{"compound": "Mn4Au", "space_group": "I4/mmm, tetragonal", "method": "r2SCAN", "atomic volume [A^3/atom]": 15.4}
{"compound": "Fe3ScO6", "space_group": "Pna21, orthorhombic", "method": "r2SCAN", "density [g/cm³]": 4.63, "energy above the convex hull of competing phases [meV per atom]": 57, "E_coh [eV/atom]": 5.68}
{"compound": "Au4I3Cl", "space_group": "Imm2, orthorhombic", "method": "HSE06", "calculated E_gap [eV]": 2.23}
{"compound": "NbOF3", "space_group": "I-4", "method": "r2SCAN+rVV10", "density [g/cm³]": 4.11, "E_coh [eV/atom]": 5.71}
{"compound": "elemental antimony", "space_group": "Cccm, orthorhombic", "method": "r2SCAN+rVV10", "atomic volume [A^3/atom]": 31.7, "lab value": "Sb (R-3m): volume = 30.14 Å³/atom (diffraction)"}
{"compound": "RbVP2S7", "space_group": "C2, monoclinic", "method": "r2SCAN", "formation enthalpy [eV/atom]": -0.77}
{"compound": "Li2HfSe2S", "space_group": "Immm", "method": "HSE06", "calculated E_gap [eV]": 1.61}
{"compound": "ThSe2S", "space_group": "Pnma, orthorhombic", "method": "r2SCAN", "magnetic moment per atom [μB per atom]": 0.00}
{"compound": "K2MnPdF6", "space_group": "P21/c, monoclinic", "method": "r2SCAN+U", "formation enthalpy [eV/atom]": -2.60}
{"compound": "Ba2NdFeO5", "space_group": "P21/m, monoclinic", "method": "r2SCAN+U", "remark": "4f moments left out", "maximum local magnetic moment [Bohr magnetons]": 3.70, "magnetization [T]": 0.00, "E(lowest non-FM order) − E(FM) [meV per magnetic atom]": -3.2}
{"compound": "Rb2KAlF6", "space_group": "Fm-3m, cubic", "method": "TASK", "calculated TASK band gap indirectness (E_dir − Eg) [eV]": 0.00}
{"compound": "MgFeInTe4", "space_group": "P3m1", "method": "r2SCAN", "maximum local magnetic moment [Bohr magnetons]": 3.49, "magnetization [T]": 0.00}
{"compound": "Co2FeSbO6", "space_group": "R3, rhombohedral", "method": "r2SCAN+U", "magnetic moment per atom [μB per atom]": 0.00}
{"compound": "caesium hexafluoroantimonate", "space_group": "R-3, rhombohedral", "method": "r2SCAN", "density [g/cm³]": 4.23, "energy above the convex hull of competing phases [meV per atom]": -99, "E_coh [eV/atom]": 3.86}
{"compound": "Co4Be3P", "space_group": "P4/mmm", "method": "r2SCAN", "formation enthalpy [eV/atom]": -0.38}
{"compound": "paramontroseite VO2", "space_group": "Pnma", "method": "r2SCAN", "atomic volume [A^3/atom]": 10.5, "lab value": "volume = 11.21 Å³/atom (diffraction)"}